r²SCAN gives AlInNi2Pt2Ti2 [P-4m2, No. 115] (under uniaxial strain of -1% in the [001] direction) a lattice constant a of 4.263 Å, a lattice constant c of 6.448 Å, a density of 10.56 g/cm³, a mean distance to the nearest neighbour of 2.623 Å, a shortest distance from Al to its first shell of neighbours of 2.572 Å and a longest distance from Al to its first shell of neighbours of 2.594 Å.

HSE06 gives PdSrP [I41md, No. 109] (remark: without LO-TO splitting) a highest zone-center phonon of 301 cm-1.

HSE06 gives SnCu2MgTe4 [I-4, No. 82] an electron effective mass of 0.22 m_e.

TPSS predicts that alpha-B (under uniaxial strain of -1.5% in the [11-20] direction) has a theoretical smallest direct gap of 1.840 eV. Measurements on B (amorphous) find a smallest direct gap of 2.08 eV (298 K, onset of direct absorption, tentative assignment, 0.37 um film, optical absorption).

PBEsol gives RuLu2LiO6 [P21/c, No. 14] ([010] axis strained by -2.4%, remaining dimensions unchanged) a largest spin moment on one atom of 1.606 μB, an energy relative to the unstrained cell of 5.362 meV/atom and a uniaxial stress, positive in tension of -6.757 GPa.

vdW-DF2 predicts that V2MgTe4 [C2/m, No. 12] has a largest spin moment on one atom of 2.018 μB.

PBEsol+SOC predicts that VS2 [P63mc, No. 186] has a magnetic moment of 0.17 μB/atom.

LDA predicts that GaZn3Sr [I4mm, No. 107] has a density of states within about 0.2 eV of the Fermi level of 0.447 states/eV per atom.

LDA (VWN) gives Mo2WS5Se [P3m1, No. 156] a theoretical band gap of 0.54 eV.

optB88-vdW gives As2Se3 [P-3m1, No. 164] a volume of 25.0 Å³/atom. Experimentally, As2Se3 (P21/c) has a volume of 25.93 Å³/atom (diffraction).

DD-RSH-CAM predicts that ScGe2NbO8 [I-4m2, No. 119] has a theoretical band gap of 6.03 eV.

r2SCAN+rVV10 gives GaNi2In [P4/mmm, No. 123] a density of states within about 0.2 eV of the Fermi level of 0.418 states/eV per atom and a mean Fermi velocity of 6.705 10⁵ m/s.

r²SCAN gives orthorhombic perovskite InYO3 (under biaxial strain of +1.6% in the (010) plane, other dimensions fixed) a mean distance to the nearest neighbour of 2.186 Å, a shortest distance from In to its first shell of neighbours of 2.154 Å and a longest distance from In to its first shell of neighbours of 2.221 Å.

r²SCAN gives Sn2ZnN [C2/m] a volume of 17.9 Å³/atom.

PET-OMat-S+D3(BJ) (machine-learned potential) predicts that CaSrSeTe [R3m, No. 160] has a volume of 30.6 Å³/atom.

LDA gives MoSbBi [I4/mmm] a formation energy of 0.09 eV/atom.

PBEsol predicts that Cs3Au2Br [Immm] has a transverse speed of sound in a polycrystal of 0.954 km/s and an elastic Debye temperature of 88.88 K.

vdW-DF-cx gives Ga5PAsSb3 [R3m, No. 160] a theoretical band gap of 0.00 eV.

r2SCAN+D3(BJ)-ATM predicts that Zn4CuAu [C2/m, No. 12] has a volume of 13.9 Å³/atom.

HSE06 gives In2CdSiN4 [I-42m, No. 121] (at a pressure of 15 GPa) a change in volume of -7.448 %.

PBEsol gives Al2Ga2InSb5 [R3m, No. 160] a bulk modulus of 50 GPa.

PBEsol gives LuZrZnCd [I4/mmm] an elastic constant C33 of 96.78 GPa, an elastic constant C44 of 59.39 GPa, a Poisson's ratio (Hill average) of 0.365, a longitudinal speed of sound in a polycrystal of 3.728 km/s, a transverse speed of sound in a polycrystal of 1.721 km/s and an elastic Debye temperature of 210.6 K.

PBEsol predicts that ZrHf2GeO8 [I-4, No. 82] has a static dielectric constant of 23.6.

r²SCAN predicts that KAgRbIrH6 [F-43m] has a density of 5.208 g/cm³, a mean distance to the nearest neighbour of 1.983 Å, a lattice constant a of 8.190 Å and a mean distance from the Ag site to its 12 nearest neighbours of 2.923 Å.